1. CuZnGeO₄ (Imma): HSE volume 10.4 Å³/atom
2. β-PbO (Pbcm), against: water: G0W0@r2SCAN theoretical band gap by G0W0 3.11 eV; vs experimental value: band gap = 2.7 eV (orthorhombic, indirect)
3. LiMgMo₂N₄ (P3̄m1): r²SCAN volume 9.6 Å³/atom
4. Be₂SnSiAs₄(110) surface (Pc): r²SCAN (remark: may be polar) surface energy 0.79 J/m2
5. Li3AlGeSe5 (Pna21): the study of doping limits (r2SCAN, against HSE06's band edges) p-type doping limit above the valence-band top 0.72 eV, n-type doping limit below the conduction-band bottom 0.80 eV, lower doping limit 0.72 eV
6. MoRu₃ (P6₃/mmc): r²SCAN shear modulus 172 GPa, Young's modulus 439 GPa
7. Hf₂ZrO₆ (P4₂/nmc): HSE theoretical band gap 6.04 eV
8. Na₃SbO₃ (I4̄3m): r²SCAN formation energy -1.70 eV/atom
9. SrSn3Nb8O24 (P1): r²SCAN density 5.56 g/cm³, energy above competing phases 8 meV/atom, cohesive energy 6.36 eV/atom
10. VSb4S8 (I-4m2): r²SCAN formation energy -0.38 eV/atom
11. TaPt₂(110) surface (Immm): r²SCAN surface energy 1.96 J/m2
12. CaScHf₂N₄ (P6₃/mmc): r²SCAN volume 12.2 Å³/atom
13. monoclinic Gd₂MoO₆: HSE theoretical band gap 3.40 eV; vs experimental value: band gap = 3.28 eV (powder, absorption edge from reflection spectrum)
14. Ni₆CdZnB₄(001) surface (C2/m): PET-MAD, on structures that it relaxed and DFT didn't (remark: on (001), next to Cd and Ni) energy of H2's fragments side by side by a learned potential, which relaxed the structures 0.02 eV
15. Zn₈P₂SeS₃Br₂ (P4̄): the study of doping limits (r2SCAN, against HSE06's band edges) n-type doping limit below the conduction-band bottom 1.12 eV, p-type doping limit above the valence-band top 1.12 eV, lower doping limit 1.12 eV
16. Sr₈O (Fm3̄m): r²SCAN formation energy -0.55 eV/atom
17. MgZnGaBr₇ (Cc): HSE net magnetic moment 0.00 μB/atom
18. LaRu₂SiN (Cmcm): r²SCAN shear modulus 79 GPa, Young's modulus 208 GPa
19. La₆Sc₄Ga₃Al₂BO₂₄ (I4̄): HSEsol net magnetic moment 0.00 μB/atom
20. KLaV₂O₇ (Cmcm), spin polarisation off: r²SCAN density 2.82 g/cm³, cohesive energy 5.98 eV/atom
21. Ta4CN3 (C2), (021) surface: r²SCAN surface energy 3.08 J/m2
22. K₂Ba₅F₁₂ (P1): HSE theoretical least direct gap 7.90 eV
23. PtTlPb (P4/nmm), (100) surface: r2SCAN+rVV10 surface energy 0.77 J/m2
24. CsBeSiH5 (C2/m): r²SCAN volume 18.1 Å³/atom